DFT results

Q: What does r2SCAN+rVV10 give for La5Cu3Ga2Si3BrF (R3m, no. 160)?
A: The net magnetic moment is 0.00 μB/atom.

Q: What does HSE06 give for sodium metaniobate (R3c, no. 161)?
A: The calculated least direct gap is 4.32 eV.
Experiment gives NaNbO3 (Pbcm) a smallest direct gap of 4.45 eV (295 K, spectroscopic ellipsometry).

Q: What does G₀W₀@r2SCAN give for RbMgAs (P4/nmm, no. 129) (start: r²SCAN)?
A: The least direct gap by G0W0 from r2SCAN is 2.30 eV and the excess of the least direct gap over the band gap by G0W0 from r2SCAN is 0.06 eV.

Task: estimate the PBEsol ΔSCF, scaled to measurement result for M-gadolinium orthotantalate.
Answer: estimated energy of Ce³⁺'s lowest 4f-5d absorption 3.15 eV